Simulation summary

## ordered Sn0.75Si0.25 in P-4m2, #115, -4.5% biaxial strain in the (100) plane, other dimensions held
GFN1-xTB (tight binding) results
energy relative to the unstrained cell: 55.94 meV/atom
mean in-plane stress, positive in tension: -7.055 GPa

## ordered Ge0.5Si0.5O2 in Cmmm, #65, +1% biaxial strain in the (100) plane
PBEsol results
volume: 9 Å³ per atom

## Sn3Ge2C9 in R3m, at 1.5 GPa
rev-vdW-DF2 results
lattice constant a: 2.998 Å
lattice constant c: 63.81 Å
density: 6.112 g/cm³
mean distance to the nearest neighbour: 1.815 Å
shortest distance from Ge to its first shell of neighbours: 1.889 Å
longest distance from Ge to its first shell of neighbours: 1.985 Å

## AlB5P6 in Cm, #8
PBE+SOC results
remark: doubtful: the gap is so narrow that the bands may be inverted
mean electron mass: 0.34 electron masses

## Tc2Al in I4/mmm, -1.5% uniaxial strain along [001]
PET-OMAD-S (machine-learned potential) results
energy relative to the unstrained cell: 1.086 meV/atom
uniaxial stress, positive in tension: -1.741 GPa

## FeCo3 in P4/mmm, #123
PBEsol results
density of states within about 0.2 eV of the Fermi level: 1.081 states/eV per atom
mean Fermi velocity: 3.123 10⁵ m/s
spin polarisation near the Fermi level: -58.60 %
largest spin moment on one atom: 2.369 μB
Drude plasma energy (mean over directions): 6.545 eV
Drude plasma energy (in the basal plane): 6.714 eV

## WZ indium(III) phosphide, -1% biaxial strain in the (0001) plane
WC results
volume: 25 Å³ per atom
measured: unstrained InP (F-43m): volume = 25.41 Å³/atom (diffraction)

## Mg2SnGeO4 in Cm, #8, -3% uniaxial strain along [100]
rev-vdW-DF2 results
lattice constant a: 4.251 Å
lattice constant b: 4.360 Å
lattice constant c: 11.09 Å
density: 4.912 g/cm³
mean distance to the nearest neighbour: 2.063 Å
shortest distance from Ge to its first shell of neighbours: 1.924 Å

## RbAlF4 in Pmmn
PET-MAD-S 1.6 (machine-learned potential) results
energy of formation: -3.7 eV per atom

## Li2Pt7Pd7 in C2
PET-OMat-S (machine-learned potential) results
energy of formation: -0.2 eV per atom

## ordered Sn0.25Si0.75O2 in Pmm2, #25, +2% uniaxial strain along [001], other dimensions held
PET-MAD-S 1.6 (machine-learned potential) results
energy relative to the unstrained cell: 6.643 meV/atom
uniaxial stress, positive in tension: 11.81 GPa

## NbS2Cl2 in C2/m, #12, -2.4% uniaxial strain along [100], other dimensions held
PBE+D3(BJ) results
mean electron mass: 0.88 electron masses

## WRu3 in P2/m, #10, on the lattice of WMo3
PBEsol results
mean distance to the nearest neighbour: 2.623 Å
mean distance from the Ru site to its 8 nearest neighbours: 2.738 Å

## RhCuAl2 in P4/mmm, #123
PET-OMat-S (machine-learned potential) results
lowest optical phonon at the zone centre (negative if imaginary): 126.2 cm⁻¹

## B1 magnesia
PBEsol results
shear modulus (Hill average): 125.4 GPa
Young's modulus (Hill average): 297.5 GPa
elastic constant C11: 293.4 GPa
elastic constant C12: 90.40 GPa
elastic constant C44: 144.4 GPa
measured: shear modulus = 132 GPa (298 K), Young's modulus = 300 GPa (cubic, polycrystal, 293 K), C11 = 291 GPa (single crystal), C12 = 95.36 GPa, C44 = 155.8 GPa (cubic, single crystal, 298 K)

## KMn7O12 in Im-3
PBE+U results
largest spin moment on one atom: 3.980 μB

## double perovskite Cs2AgAsCl6, -1.2% uniaxial strain along [001]
PBE results
density: 3.738 g/cm³
mean distance to the nearest neighbour: 2.785 Å
shortest distance from Cs to its first shell of neighbours: 3.723 Å
longest distance from Cs to its first shell of neighbours: 3.753 Å
mean transverse strain: 0.463 %

## InAlMgO4 in R3m, #160
MACE-MPA-0 (machine-learned potential) results
volume: 12 Å³ per atom

## ordered HgSe0.5Te0.5 in P-4m2, #115
PBE+U results
volume: 34 Å³ per atom

## ZrTaGe2 in Pmmm, #47
PET-OMAD-S (machine-learned potential) results
shear modulus (Hill average): 55.57 GPa
Young's modulus (Hill average): 147.5 GPa
Poisson's ratio (Hill average): 0.327
longitudinal speed of sound in a polycrystal: 4.674 km/s
transverse speed of sound in a polycrystal: 2.371 km/s
elastic Debye temperature: 304.6 K

## VSeTe, nanosheet, on the lattice of MoSeTe
PBE results
largest spin moment on one atom: 0.954 μB

## gamma-TiH in P42/mmc, -2.4% biaxial strain in the (001) plane
WC results
lowest optical phonon at the zone centre (negative if imaginary): 207.8 cm⁻¹

## Cd2Hg2ZnTe5 in R3m, #160, +1.5% biaxial strain in the (0001) plane
PBE results
volume: 36 Å³ per atom

## Cs2RbInF6 in Fm-3m, #225, -1.5% uniaxial strain along [111]
PBE+D3(BJ) results
mean electron mass: 0.51 electron masses